First-principles data

| Formula | Space group | experiment | Method | V/N [Å³/atom] |
|---|---|---|---|---|
| Na$_3$GaSn$_3$S$_8$ | R$\bar{3}$m | - | r²SCAN | 22.3 |
| ZrIn | I41/amd | - | r²SCAN | 22.5 |
| Pb$_2$(CN$_2$)Cl$_2$ | C2/m | - | r²SCAN | 21.5 |
| dimolybdenum nitride | R$\bar{3}$m | Mo2N (I41/amd): volume = 11.76 Å³/atom (diffraction) | r²SCAN | 11.9 |
| Li3 Lu1 Sb2 | P-3m1 | - | r²SCAN | 20.6 |
| KLiAg$_2$I$_4$ | I222 | - | r²SCAN+rVV10 | 33.8 |
| Y$_3$AgAl$_8$ | R3m | - | r²SCAN | 19.7 |
| K$_3$Cu$_2$NiF$_9$ | P$\bar{3}$m1 | - | r²SCAN+U | 12.9 |
| La$_{10}$Al$_4$Ge$_{11}$ | C2/m | - | r²SCAN | 24.7 |
| Ba$_3$AgAu$_3$ | Imm2 | - | r²SCAN | 32.1 |
| Pb$_4$MgTi$_2$WO$_{12}$ | I4/mmm | - | r²SCAN | 12.5 |
| NaTl2VBr6 | R-3 | - | r²SCAN+U+rVV10 | 29.6 |
| CaGaSn$_2$ | P4/mmm | - | r²SCAN | 24.6 |
| C$_{12}$H$_{26}$Cl$_2$N$_2$O$_2$ | P$\bar{1}$ | volume = 8.47 Å³/atom (173 K, diffraction) | r²SCAN+rVV10 | 8.1 |
| diammonium hexachloroplatinate | Fm$\bar{3}$m | - | r²SCAN+rVV10 | 13.5 |
| SrRhPdBi2 | P21/m | - | r²SCAN+rVV10 | 24.4 |
| Rb$_2$NaNbS$_4$ | P$\bar{1}$ | - | r²SCAN+rVV10 | 29.4 |
| In12Sn6Bi | R-3m | - | r²SCAN | 29.0 |
| PbPtTeO$_6$ | P$\bar{3}$1c | - | r²SCAN | 14.4 |
| Sc$_5$Rh$_6$In | Immm | - | r²SCAN | 16.4 |
| YMgB | Cmcm | - | r²SCAN | 19.4 |
| SrPt$_2$CuGa$_4$ | R$\bar{3}$m | - | r²SCAN | 18.2 |
| NbVGaC | P$\bar{6}$m2 | - | r²SCAN | 13.2 |
| K$_3$Tl$_4$I$_8$ | C2/m | - | r²SCAN+rVV10 | 44.5 |